Computed values

With PBE+D3(BJ), we obtain for monoclinic HfSnS2Se2 in Pm, monoclinic (1 GPa) a calculated band-gap energy of 0.00 eV.
With r²SCANh, we obtain for trigonal Hf2ZrS3Se3 in P3m1, trigonal (-0.75% isotropic strain within the (0001) plane) a calculated band-gap energy of 0.87 eV.
With PBE+D3, we obtain for defect chalcopyrite zinc thiogallate in I-4, tetragonal a volume of 20.8 Å3/atom.
With r2SCAN, we obtain for cubic zinc telluride (ZnTe) in F-43m, cubic a volume of 28.6 Å3/atom. In experiments on ZnTe (F-43m), the volume is 28.22 Å³/atom (diffraction).
With PBE, we obtain for tetragonal TiCo2Al in P4/mmm, tetragonal (+3% isotropic strain within the (110) plane) (remark: doubtful) a volume of 12.8 Å3/atom.
Calculations on t-zirconium dioxide (ε_[110] = +1%, uniaxial) with MACE-MPA-0 (machine-learned potential) yield a strain energy per atom of 1.401 meV per atom and a uniaxial stress (tension positive) of 3.813 GPa.
Calculations on Ir3Co7 in P3m1 with r2SCAN yield a magnetization M of 1.38 μ_B/atom.
With MS2, we obtain for SnGeSi in P3m1 (+2.4% uniaxial strain along [0001]) an electronic density of states near the Fermi level (within about 0.2 eV) of 0.015 states/eV per atom.
Calculations on trigonal Cs2ZrWCl6 in P-3m1, trigonal with PET-MAD-S 1.6 (machine-learned potential) yield an enthalpy of formation of -1.56 eV/atom.
Calculations on PbSrIr2O6 in P-6m2 with BLYP yield an electronic density of states near the Fermi level (within about 0.2 eV) of 0.479 states/eV per atom.
Calculations on monoclinic GaAlAsSb in Pm, monoclinic with SevenNet-0 (machine-learned potential) yield a lowest optical-branch frequency at the BZ center (negative for an imaginary mode) of 49.02 1/cm.
Calculations on a two-dimensional crystal of Sc2Sb2SeS2Te3 with PBEsol yield an E_vac − E_CBM of 4.68 eV.